B1 NY (0 0 1) surface, 4.9-Å-thick slab by HSE06@PBE → electron affinity (EA) 1.8 eV
vacancy-ordered double perovskite I6PtRb2 (1 1 1) surface, 12.9-Å-thick slab by LDA → electron affinity (EA) 5.1 eV
orthorhombic SeSn [No. 62], atomically thin sheet, layer number N = 1 by rev-vdW-DF2 → electron affinity (EA) 3.5 eV; vs measured: SeSn (orthorhombic (GeS-type, Pnma)): electron affinity = 4.03 eV ((100) face, photoemission plus optical absorption)
CaCdO8S2 (0 1 0) surface [No. 38], 3.5-Å-thick slab by GGA-PBEsol → electron affinity (EA) 4.1 eV